r²SCAN+rVV10 run on Sb2OSeS in C2/m finished: volume = 22.8 Å³/atom
DFT-r2SCAN run on SrTi(BO3)2 in R-3 finished: lattice thermal conductivity in its best direction at 300 K by the Boltzmann equation in r2SCAN = 6.56 W/(m K)
perturbation theory (r²SCAN) run on Y4Ga4O11 in P1 finished: electronic permittivity, as AMSET was given it = 4.9
DFT-r2SCAN run on Rb2PbCl6 (rubidium hexachloroplumbate) in Fm-3m finished: bulk modulus = 14 GPa
DFT-r2SCAN run on Sr4MnAs4 in P42/nmc finished: largest atomic moment = 3.37 μB, magnetisation = 0.13 T, size of the spin polarisation at Fermi level = 100 %, lead of parallel spins over the best other order = 32 meV per magnetic atom
DFT-r2SCAN run on CsMoO2F3 in Imma, (011) surface finished: surface energy = 0.12 J/m2
r²SCAN+rVV10 run on Ag2HgSiTe4 in I-4 finished: volume = 31.0 Å³/atom
r²SCANh run on TlTiTaO5 in Pnma finished: energy of formation = -2.81 eV/atom
DFT-r2SCAN run on Sc3Ni2Zn3 in Cmcm finished: bulk modulus = 100 GPa
DFT-r2SCAN run on Y3Pd4 in R-3, no spin finished: energy of formation = -0.93 eV/atom; vs measured: Y3Pd4 (R-3): formation enthalpy -650 kJ/mol (give or take 0.038, by direct-synthesis calorimetry)
r²SCAN+rVV10 run on N3H (hydrogen azide) in Cc finished: energy of formation = 0.40 eV/atom
DFT-r2SCAN run on Cu2ZnGeTe4 in I-4 finished: transmittance of daylight through a film 200 nm thick = 1 %, plasmonic quality −ε1/ε2 at 555 nm = 0.00, reflectance at 555 nm = 30 %, contrast of the reflectance between polarisations at 555 nm = 4 points
DFT-r2SCAN run on ScAl2B6 in P6/mmm finished: bulk modulus = 199 GPa
r²SCAN, with independent particles run on Ta2Mo in I4/mmm finished: film's extinction coefficient k at 193 nm = 3.25, film's refractive index n at 193 nm = 1.35, thickness for an optical density of 3 at 193 nm = 33 nm
DFT-PBEsol run on La5InTe4 in I4/m finished: density = 6.65 g/cm³, energy above competing phases = 16 meV/atom, states at Fermi level = 0.51 per eV per atom
DFT-r2SCAN run on YRuCu in Pnma finished: net moment = 0.00 μB/atom